Calculated properties

With r²SCAN, we obtain for CsLiBaF4 [Cmcm] an atomic volume of 17.0 A^3/atom.

Calculations on Ba2Ag3Ga5 [Ibam] with r²SCAN yield an atomic volume of 23.1 A^3/atom.

Calculations on Mn6AlSi [P4/mmm] with r²SCAN yield an atomic volume of 12.7 A^3/atom.

Calculations on ZnMn3Cr8S16 [R3m] with r²SCAN yield an atomic volume of 18.3 A^3/atom.

Calculations on Ca3Cu3Ga [C2/m] with r²SCAN yield an atomic volume of 21.9 A^3/atom.

Calculations on InSb2Te [P4/mmm] with r2SCAN+rVV10 yield an atomic volume of 29.2 A^3/atom.

Calculations on Rb3Ag2CaF9 [P-3m1] with r²SCAN yield an atomic volume of 16.9 A^3/atom.

With r²SCAN, we obtain for Sc6AsP2S3 [C2/m] an atomic volume of 18.6 A^3/atom.

Calculations on (NH4)2OsBr6 [I4/mmm] with r2SCAN+rVV10 yield an atomic volume of 15.9 A^3/atom.

With r²SCAN, we obtain for Zr3IrGa3Ge2 [P-62m] an atomic volume of 17.3 A^3/atom.

Calculations on Ti2WAu [P4/mmm] with r²SCAN yield an atomic volume of 16.3 A^3/atom.

With r²SCAN, we obtain for Mg2Hf3Ag2 [Cmmm] an atomic volume of 20.9 A^3/atom.

With r²SCAN, we obtain for Mn5Sb4 [P-6m2] an atomic volume of 20.7 A^3/atom.

As measured, Cr3S4 (C2/m) has a volume of 15.71 Å³/atom (diffraction). Calculations on Cr3S4 [P63/m] with r²SCAN yield an atomic volume of 18.5 A^3/atom.

With r²SCAN, we obtain for ordered Zr0.5Ti0.5As [P-3m1] an atomic volume of 18.9 A^3/atom.

As measured, HfSb2 (Pnnm) has a volume of 24.00 Å³/atom (diffraction). Calculations on hafnium diantimonide [P4/nmm] with r²SCAN yield an atomic volume of 24.2 A^3/atom.